DFT results

At the r2SCAN level, Al5ScN6 [No. 156] (remark: without LO-TO splitting) shows a highest-frequency Γ mode without LO–TO splitting of 859 cm⁻¹.

According to HISS, MnRh2Al [Fm-3m] has a cell volume per atom of 13.7 Å³/atom.

According to AM05, GaTi4C2Se [No. 187] has a cell volume per atom of 13.2 Å³/atom.

According to vdW-DF2, Ga2TeSe2 [Cm] has a cell volume per atom of 31.3 Å³/atom. Measurements on Ga2TeSe2 (I41md) find a volume of 28.26 Å³/atom (diffraction).

According to HSE06, LaMnFePb2 [I-4m2] (remark: not the ground state) has a cell volume per atom of 25.4 Å³/atom.

According to r2SCAN, ZnO [P3m1] (+2.4% biaxial strain in the (0001) plane, other dimensions held) has a calculated minimum direct energy gap of 1.108 eV. Experimentally, unstrained ZnO (hexagonal, P63mc) has a band gap of 3.35 eV.

At the r2SCAN level, In2KCsO2 [No. 8] shows a cell volume per atom of 25.9 Å³/atom.

At the HSE06 level, Bi2SrO6 [No. 162] shows a calculated minimum direct energy gap of 3.009 eV.

At the rVV10 level, HfSe3 [P21/m] (-1% biaxial strain in the (001) plane) shows a density of states within about 0.2 eV of the Fermi energy of 0.122 states/eV per atom, a total energy per atom referenced to zero strain of 1.989 meV per atom and a mean biaxial stress (tension positive) of -1.236 GPa.

At the HSE06 level, Sc2SbP [No. 194] (remark: without LO-TO splitting) shows a highest-frequency Γ mode without LO–TO splitting of 306 cm⁻¹.

At the PET-OMat-S (machine-learned potential) level, ScBiV2O8 [I-4m2] shows a speed of sound (shear waves, polycrystal) of 2.921 km s⁻¹ and an elastic-constant Debye temperature T_D of 410.3 K.

According to PBEsol, MgAl2TiO6 [R3] (remark: without LO-TO splitting) has a highest-frequency Γ mode without LO–TO splitting of 708 cm⁻¹.

At the PBEsol level, Al2Sc4CN [No. 164] shows a calculated density of 3.276 g/cm³, a mean nearest-neighbor separation of 2.429 Å, a lattice parameter a of 3.219 Å, a cell length c of 14.68 Å and an average Al-site bond length (12 nearest neighbors) of 3.144 Å.

At the r2SCAN level, GaAlN2 [R-3m] (remark: doubtful: two programs disagree under PBEsol) shows a basal-plane (⊥ c) lattice thermal conductivity at T = 300 K of 20.61 W/mK.

According to v2-sregTM, Sc2CoIn [P4/mmm] has a total magnetic moment per atom of 0.22 μ_B/atom.

At the PBEsol level, Hg2Pb2S3Se [No. 166] shows a cell volume per atom of 23.4 Å³/atom.